Computed values

With HSE06, we obtain for the cesium potassium bromide CsK2Br3 in P-3m1, #164 (remark: without LO-TO splitting) a top optical phonon of 138 cm-1.
Experiment gives unstrained NbInO4 (P2/c) a highest zone-centre phonon of 817 cm⁻¹ (powder, Raman spectroscopy). Calculations on wolframite NbInO4 (strained +3% in shear between [100] and [010]) with HSE06 (remark: without LO-TO splitting) yield a top optical phonon of 827 cm-1.
In the lab, unstrained ZnSe (zinc blende, F-43m) shows a highest zone-centre phonon of 205 cm⁻¹ (powder, 300 K, Raman scattering). With r2SCAN, we obtain for zinc-blende ZnSe in F-43m, #216 (uniaxially strained by +0.75% along [110]) (remark: without LO-TO splitting) a top optical phonon of 204 cm-1.
Calculations on the barium zinc germanide BaZnGe in P63/mmc, #194 (+0.8% (0001) biaxial strain) with HSE06 (remark: without LO-TO splitting) yield a top optical phonon of 186 cm-1.
Calculations on TaZnGa2 intermetallic in P4/mmm, #123 with PET-OMAD-S (machine-learned potential) (remark: without LO-TO splitting) yield a top optical phonon of 213 cm-1.
Calculations on ScNbAl4 intermetallic in F-43m, #216 with r2SCAN (remark: without LO-TO splitting) yield a top optical phonon of 527 cm-1.
With r2SCAN, we obtain for the silver platinum fluoride Ag2PtF6 in R-3, #148 (strained +1.5% in shear between [1-100] and [0001]) (remark: without LO-TO splitting) a top optical phonon of 573 cm-1.
Calculations on Cd2Pb4Se5Te in P-3m1, #164 (-0.75% (0001) biaxial strain) with PBEsol (remark: without LO-TO splitting) yield a top optical phonon of 154 cm-1.